{"compound": "Mg2GeSiN4", "space_group": "Pc, No. 7", "method": "PET-OMAD-S (machine-learned potential)", "average volume per atom [Å^3/atom]": 11.2}
{"compound": "CaSi2 (calcium silicide)", "space_group": "Fm-3m, No. 225", "method": "SevenNet-0 (machine-learned potential)", "average volume per atom [Å^3/atom]": 24.2, "expt.": "CaSi2 (P-3m1): volume = 22.25 Å³/atom (diffraction)"}
{"compound": "2H-GaSb", "method": "r²SCAN", "average volume per atom [Å^3/atom]": 28.9}
{"compound": "GeSi3O8", "space_group": "C2", "system": "-2% uniaxial strain along [001]", "method": "rigid-ion Morse (force field)", "average volume per atom [Å^3/atom]": 14.1}
{"compound": "VBiAl2O6 (vanadium bismuth aluminum oxide)", "space_group": "R3, No. 146", "method": "PET-OMat-S (machine-learned potential)", "average volume per atom [Å^3/atom]": 10.6}
{"compound": "WVSe2Te2", "space_group": "P3m1, No. 156", "method": "PBE+D3(BJ)", "average volume per atom [Å^3/atom]": 21.6}
{"compound": "MgZnO2 (magnesium zinc oxide)", "space_group": "R-3m, No. 166", "method": "PBEsol+D3", "average volume per atom [Å^3/atom]": 9.4}
{"compound": "NbP (niobium phosphide)", "space_group": "P63/mmc, No. 194", "system": "starting prototype: wurtzite", "method": "AM05", "average volume per atom [Å^3/atom]": 18.8}